MACE-MPA-0 (machine-learned potential) gives Eu1 Ga6 Na1 (P4/mmm, No. 123) an E$_{form}$ of -0.20 eV per atom.

Experiment gives CuInSe2 (chalcopyrite, I-42d) at ambient pressure a band gap of 1.02 eV (approximate). r²SCAN gives chalcopyrite CuInSe$_2$ (I$\bar{4}$2d, No. 122) (at a pressure of 2 GPa) (remark: doubtful: the gap is so narrow that the bands may be crossed or inverted) a calculated lowest direct band-gap energy E$_{dir}$ of 0.113 eV.

GGA-PBEsol gives Bi3 Ga1 In3 Sb1 (Pmm2, No. 25) ([100] axis strained uniaxially by -0.5%) (remark: doubtful) a near-Fermi-level density of states (DOS, window half-width ≈ 0.2 eV) of 0.298 states/eV per atom.

Experimentally, InAs0.4Sb0.6 (alloy, F-43m) at ambient pressure has an optical gap of 0.1 eV (298 K, approximate composition of gap minimum; may be raised by Moss-Burstein shift, optical absorption). GGA-PBE predicts that As2 In5 Sb3 (R3m, No. 160) (at a pressure of 1 GPa) has a calculated energy band gap of 0.00 eV.

Experimentally, LiCl (Fm-3m) has a volume of 17.00 Å³/atom (diffraction). GGA-PBE gives LiCl (Pm-3m) a volume of 17.7 Å³/atom.

GGA-PBE gives a 2D sheet of Ge1 Sb2 Se1 Te3 an orientationally averaged effective hole mass (harmonic average) of 0.736 m₀.

Experiment gives Mo1 S4 W1 (alloy, P63/mmc) a band gap of 1.4 eV (photoluminescence at ambient conditions). PBE+D3(BJ) gives Mo1 S4 W1 (P$\bar{6}$m2, No. 187) a calculated energy band gap of 0.81 eV.

GGA-PBE predicts that Ga1 In3 N4 (P3m1, No. 156) (+1% (0001) biaxial strain) has a strain energy of 2.180 meV per atom and a half-trace of the in-plane stress tensor (compression negative) of 2.421 GPa.

vdW-DF2 gives Hf2 O6 Pb1 Sr1 (I$\bar{4}$2m, No. 121) (in the SrPbTi$_2$O$_6$ lattice) a calculated lowest direct band-gap energy E$_{dir}$ of 3.744 eV.

PET-OMat-S (machine-learned potential) predicts that Ga1 In5 N6 (P3m1, No. 156) (+1.5% (0001) biaxial strain) has a volume of 15.7 Å³/atom.

GGA-PBEsol predicts that Co1 Fe2 Mn1 (Pmmm, No. 47) ([100] axis strained uniaxially by -1.5%) has a near-Fermi-level density of states (DOS, window half-width ≈ 0.2 eV) of 0.957 states/eV per atom, an avg. Fermi velocity v$_F$ of 2.536 10⁵ m/s, an electron spin polarization in an energy window around E$_F$ of 53.13 %, a maximum local spin moment of 2.499 Bohr magnetons, a strain energy of 1.376 meV per atom and a uniaxial stress (tension positive) of -3.005 GPa.

PBE+D3(BJ) predicts that NbMoSe2S2 (P-6m2) has a density of 5.953 g/cm³, a mean distance to the closest neighbouring atom of 2.498 Å, a cell parameter a of 3.276 Å, a unit-cell edge length c of 12.33 Å and a ⟨d⟩ from the Nb site to its 6 NNs of 2.567 Å.

GGA-PBE gives Al1 Ga1 Li2 O4 (C2/m, No. 12) (-1% (001) biaxial strain) a m$_e$* of 0.47 m₀.

Experiment gives unstrained Sn (I41/amd) a volume of 27.06 Å³/atom (298 K, diffraction). LAK gives Sn (P4/nmm) (+1% uniaxial strain along [001]) (remark: doubtful: it relaxed to a cell whose proportions differ from the given one's by over 8%) a volume of 31.5 Å³/atom.

When CsCl (CsCl type, Pm-3m) is measured, the band gap is 8.3 eV (mostly low-temperature values). LDA gives rock-salt CsCl (Fm-3m) a calculated energy band gap of 4.73 eV.

GGA-PBEsol predicts that Hf1 S6 Sn1 Sr2 (P4/mmm, No. 123) (at a pressure of 2.5 GPa) has a volume of 23.2 Å³/atom.

MACE-MPA-0 (machine-learned potential) predicts that N2 O1 Ti2 (Cmc2$_1$, No. 36) has a polycrystalline shear modulus in the Voigt-Reuss-Hill approximation of 25.72 GPa, an isotropic Young's modulus in the Voigt–Reuss–Hill (VRH) scheme of 68.69 GPa, an isotropic Poisson ratio (VRH) of 0.335, a polycrystalline longitudinal sound velocity of 6.140 km/s, a polycrystalline shear wave velocity of 3.056 km/s and a Debye temperature from elastic constants of 398.2 K.

vdW-DF-cx predicts that N2 Nb1 V1 (Pmmn, No. 59) (remark: doubtful: it includes the strain energy of another functional's geometry) has a configurational energy (P$\bar{6}$m2 ordering taken as zero) of -26.69 meV per atom.

GGA-PBEsol predicts that cubic CoZrF$_6$ (remark: doubtful: the run may have ended in a false, metastable or unconverged electronic or spin state) has a near-Fermi-level density of states (DOS, window half-width ≈ 0.2 eV) of 0.929 states/eV per atom.

GGA-PBE predicts that Cr3 O1 Sn1 (P$\bar{4}$m2, No. 115) has a volume of 13.5 Å³/atom.

r²SCAN predicts that C2 Nb1 Zr1 (P4/mmm, No. 123) (remark: doubtful: it includes the strain energy of another functional's geometry) has an E$_{form}$ of -0.88 eV per atom.

MACE-MPA-0 (machine-learned potential) predicts that W6PtAl (Pm-3) (remark: without LO-TO splitting) has an ω$_{max}$(Γ) of 320 cm^-1.

GGA-PBE predicts that Na3HF2 (C2/m) (-0.8% uniaxial strain along [100]) has a longest F–neighbour distance in the first coordination sphere of 2.372 Å and an average transverse strain of 0.171 %.

GGA-PBEsol predicts that Bi1 O6 Pb2 Ta1 (Amm2, No. 38) (under biaxial strain of -2.25% in the (001) plane, other dimensions fixed) has a strain energy of 12.16 meV per atom and a half-trace of the in-plane stress tensor (compression negative) of -5.064 GPa.

GGA-PBE predicts that Cu1 In1 O2 (P3m1, No. 156) has a density of 6.072 g/cm³, a mean distance to the closest neighbouring atom of 2.086 Å, a cell parameter a of 3.477 Å, a unit-cell edge length c of 5.495 Å and a ⟨d⟩ from the In site to its 4 NNs of 2.141 Å.

PBE+D3(BJ) predicts that MoWP2I2 (P-6m2) has a near-Fermi-level density of states (DOS, window half-width ≈ 0.2 eV) of 0.679 states/eV per atom.

SevenNet-0 (machine-learned potential) predicts that S1 Se1 Sn2 (P3m1, No. 156) (in the Pb$_2$SSe lattice) (remark: without LO-TO splitting) has an ω$_{max}$(Γ) of 174 cm^-1.

MACE-MPA-0 (machine-learned potential) gives B2 Co1 Fe1 (Pmn2$_1$, No. 31) an E$_{form}$ of -0.37 eV per atom.

When ZrC (Fm-3m) is measured, the volume is 12.98 Å³/atom (298 K, diffraction). r²SCAN gives rocksalt ZrC a volume of 13.1 Å³/atom.

HSE06@PBE gives Ba4 O15 Pb1 Sn5 (P4/mmm, No. 123) a calculated lowest direct band-gap energy E$_{dir}$ of 3.071 eV.

HSE predicts that Hf1 Mg4 S8 Ti1 (P222$_1$, No. 17) has a calculated energy band gap of 2.07 eV.

SCAN predicts that Cu2 Ti1 W1 (Pmm2, No. 25) has a near-Fermi-level density of states (DOS, window half-width ≈ 0.2 eV) of 0.759 states/eV per atom and an avg. Fermi velocity v$_F$ of 3.872 10⁵ m/s.